According to r2SCAN, orthorhombic Cu₂HfMnS₄ (Fmm2, orthorhombic) has a net magnetic moment μ of 0.00 μ_B/atom.
At the PBEsol+D3(BJ) level, trigonal MgS₇SeZn₇ (P3m1, trigonal) shows an E_f of -0.90 eV per atom.
At the vdW-DF3-opt2 level, orthorhombic Ga₂InO₆Sc (Imm2, orthorhombic) shows a computed Eg^dir of 2.419 eV.
At the r2SCAN level, monoclinic CuLa₄PdSn₈ (Cm, monoclinic) shows an E_f of -0.75 eV per atom.
According to PBEsol+DMFT, BaFeCoO6 (P312) (at 1.5 GPa) has a maximum long-time d-shell magnetic moment in the paramagnetic phase of 2.657 Bohr magnetons and a largest instantaneous d-electron local moment of 2.965 Bohr magnetons.
At the PET-OMAD-S (machine-learned potential) level, tetragonal GeO₄Si (I4₁md, tetragonal) (+1.5% (001) biaxial strain) shows a volume of 8.8 Å³/atom.
At the PBEsol level, monoclinic C₃H₉Br₂ITe (C2/c, monoclinic) shows a Debye temperature (elastic) of 95.83 K.
According to LDA, rhombohedral CrGaMn₂O₆ (R3, rhombohedral) has a net magnetic moment μ of 0.47 μ_B/atom.
At the PBEsol level, Rb2CaMgSb2 (P-4m2) shows a lowest zone-centre optic mode frequency (negative when imaginary) of 58.03 cm⁻¹.
According to PBEsol, LaY3Ag2 (P4/mmm) has a volume of 26.3 Å³/atom.
At the BEEF-vdW level, cubic GeO₄Sc₂ (Fd3̄m, cubic) (at a pressure of 12 GPa) shows a volume of 12.5 Å³/atom.
At the AM05 level, vacancy-ordered double perovskite Rb2SnCl6 (Fm-3m) shows a computed Eg^dir of 2.334 eV. In the lab, it shows an optical gap of 4.42 eV (powder, diffuse reflectance).